{"formula": "Br₆MgSn", "sg": "R3̄", "case": "+3% (0001) biaxial strain", "xc": "r2SCAN+D3(BJ)", "volume [Å3/atom]": 29.2}
{"formula": "MgGa", "sg": "Cmmm", "xc": "PET-MAD-S 1.6 (machine-learned potential)", "volume [Å3/atom]": 18.7, "experiment": "MgGa (I41/a): volume 19.16 Å³/atom (diffraction)"}
{"formula": "CdCs₂S₂", "sg": "Ibam", "case": "-1.6% (010) biaxial strain", "xc": "MS1", "volume [Å3/atom]": 35.4}
{"formula": "HgKPSr", "sg": "F4̄3m", "xc": "PET-MAD-S 1.6 (machine-learned potential)", "volume [Å3/atom]": 28.4}
{"formula": "Ca2ZnN2", "sg": "C2/m", "xc": "PBEsol", "volume [Å3/atom]": 16.0, "experiment": "Ca2ZnN2 (I4/mmm): volume 16.26 Å³/atom (diffraction)"}
{"formula": "hcp aluminum", "sg": "P6₃/mmc", "xc": "vdW-DF3-opt1", "volume [Å3/atom]": 16.5, "experiment": "Al (Fm-3m): volume 16.41 Å³/atom (diffraction)"}
{"formula": "ordered Sn₀.₂₅Si₀.₂₅Ge₀.₅", "sg": "Pmm2", "xc": "TPSS", "volume [Å3/atom]": 25.7}
{"formula": "BaPtSn₂", "sg": "R3̄m", "xc": "r2SCAN+SOC", "volume [Å3/atom]": 28.4}
{"formula": "CuIn₂O₄", "sg": "P4/ncc", "xc": "PBEsol", "remark": "not the ground state", "volume [Å3/atom]": 12.0, "experiment": "CuIn2O4 (I4/mmm): volume 13.51 Å³/atom (diffraction)"}
{"formula": "ordered In₀.₂₅Al₀.₇₅N", "sg": "P3m1", "xc": "PBEsol", "volume [Å3/atom]": 11.6}
{"formula": "Be2Zn3CdSe2Te4", "sg": "C2", "xc": "r²SCAN", "volume [Å3/atom]": 25.5}
{"formula": "CaN₂Pb", "sg": "I4̄2d", "xc": "r²SCAN", "volume [Å3/atom]": 17.3}
{"formula": "ordered In₀.₅Al₀.₅Sb", "sg": "R3m", "case": "+1.6% [112̄0] uniaxial strain", "xc": "PBEsol", "volume [Å3/atom]": 32.0}
{"formula": "HgZn4Se2Te3", "sg": "R3m", "case": "+2.4% uniaxial strain along [11-20]", "xc": "r2SCAN+D4", "volume [Å3/atom]": 27.4}
{"formula": "CoCrFePb", "sg": "F4̄3m", "xc": "PBEsol", "volume [Å3/atom]": 13.4}
{"formula": "Cu₂VZn₃", "sg": "P4/mmm", "xc": "PET-MAD-S 1.6 (machine-learned potential)", "volume [Å3/atom]": 12.7}
{"formula": "S₅SeTaTi₂", "sg": "P3m1", "case": "under 6 GPa", "xc": "HSE06+D3(BJ)", "volume [Å3/atom]": 16.7}
{"formula": "hexagonal Sb₂Te", "case": "-0.75% (101̄0) biaxial strain", "xc": "HSE06+D3(BJ)", "volume [Å3/atom]": 29.4}
{"formula": "ω-niobium", "sg": "P6/mmm", "case": "-1.5% [11̄00] uniaxial strain", "xc": "rMS-RPBEl", "volume [Å3/atom]": 18.1, "experiment": "unstrained Nb (Im-3m): volume 18.56 Å³/atom (diffraction)"}
{"formula": "AgCuLi", "sg": "P3m1", "xc": "HSE06", "volume [Å3/atom]": 15.0}
{"formula": "Cd5ZnS5Se", "sg": "P3m1", "xc": "PBEsol", "volume [Å3/atom]": 24.3}
{"formula": "Al₇Ir", "sg": "Pmmm", "xc": "HSE06", "volume [Å3/atom]": 15.2}
{"formula": "Ca₅Ga", "sg": "P4/mmm", "xc": "r²SCAN", "volume [Å3/atom]": 36.4}
{"formula": "Cu₃Pt₂Y", "sg": "Imm2", "xc": "r2SCAN+SOC", "volume [Å3/atom]": 15.8}